DFT results

Al₃InMg₂O₈ (space group C2/m) / DFT-PBEsol / calculated largest gap near E_F: 3.484 eV / calculated HOMO-LUMO energy gap ΔE_HL: 3.484 eV
Rh₃ScY₂, (010) film, roughly 14 Å in thickness, a {110} face of the cubic parent, outermost rhodium substituted with platinum / BEEF-vdW / E_vac − E_F: 3.49 eV
Ge₂SSb₄Te₇ (space group Cm), neutral Hᵢ center, 42-atom cell, chemical potentials of the pure elements / r2SCAN+rVV10 (remark: doubtful: it includes the strain energy of another functional's geometry) / defect formation enthalpy ΔH_f: 0.35 eV
Pb₃SSe₃Sn (space group P1) / DD-r2SCANH / calculated largest gap near E_F: 0.612 eV / calculated HOMO-LUMO energy gap ΔE_HL: 0.612 eV
Nb₂S₇Se₃Sn₃ (space group Cm) / DFT-r2SCAN (remark: doubtful: it includes the strain energy of another functional's geometry) / E_form: -0.69 eV atom⁻¹
Sc3CoZn2 (space group P4/mmm), (110) surface, 4.5 Å film / DFT-HSE06 / calculated band gap: 0.00 eV
HIOSr (space group P6₃mc), neutral Oᵢ center, cell size N_atoms = 32 / DD-RSH-CAM / calculated largest gap near E_F: 4.982 eV / calculated HOMO-LUMO energy gap ΔE_HL: 4.982 eV
AgBr₆Na₂Sb (space group R3), neutral Naᵢ center, 30-atom cell, chemical potentials of the pure elements / DFT-HSE06 (remark: doubtful: it includes the strain energy of another functional's geometry) / defect formation enthalpy ΔH_f: -0.52 eV
Bi₂FInO₄ (space group C2/m) / DFT-PBEsol / volume per atom: 13.9 Å³ per atom
AlCrFe₂ (space group P4/mmm) / DFT-r2SCAN / DOS near E_F (about ±0.2 eV): 0.582 states/eV per atom / mean Fermi velocity ⟨v_F⟩: 2.348 10⁵ m/s / DOS spin polarization near E_F: 88.83 % / largest local magnetic moment (spin contribution): 1.564 Bohr magnetons
BrO₉V₄ (space group Cm), two solute atoms near each other / DFT-PBEsol (remark: doubtful: the reference from which the result counts may be unsound) / pair interaction energy (negative = attractive): 0.192 eV
C₃Ge₅Si₅Sn₃ (space group Pm), neutral C_Ge center (site 2 of 5), cell size N_atoms = 32 / DFT-r2SCAN / DOS near E_F (about ±0.4 eV): 0.091 states/eV per atom
Au₃BiSn₂ (space group P2₁/m) / DFT-PBEsol / Debye temperature from elastic constants: 105.3 K
CrIr₂, (001) film, ~8 Å slab cut parallel to {0001} of the hexagonal parent structure, with Au occupying the outermost Ir sites / DFT-r2SCAN / net magnetic moment μ: 0.88 μB/atom
Ge₂Lu₂Mg (space group P4/mbm), (100) face, 14.1 Å thick film / BEEF-vdW / DOS near E_F (about ±0.2 eV): 0.355 states/eV per atom
β-copper(II) orthovanadate, F_O center (site 1 of 4), site fraction 1/16 / DFT-HSE06 (remark: not the ground state; doubtful) / calculated largest gap near E_F: 1.280 eV; vs expt.: undoped Cu3V2O8 (P-1): band gap 2.18 eV (powder, diffuse reflectance)